Computed values

- P (space group R-3m), +1.2% uniaxial strain along [0001]: vdW-DF2 volume 29.9 Å³/atom; vs observed: unstrained P (Cmce): volume = 19.03 Å³/atom (293 K, diffraction)
- Nb₃Ni₂AgAl₁₅ (space group Cm, monoclinic): SevenNet-0 (machine-learned potential) volume 15.9 Å³/atom
- UFe₃B₂ (space group P6/mmm, hexagonal), ε_biax = +1.5% in the (0001) plane: SCAN+rVV10 volume 10.4 Å³/atom; vs observed: unstrained UFe3B2 (P6/mmm): volume = 11.04 Å³/atom (diffraction)
- Cs2Cd2SbBi (space group P4mm): DFT (PBEsol) volume 36.4 Å³/atom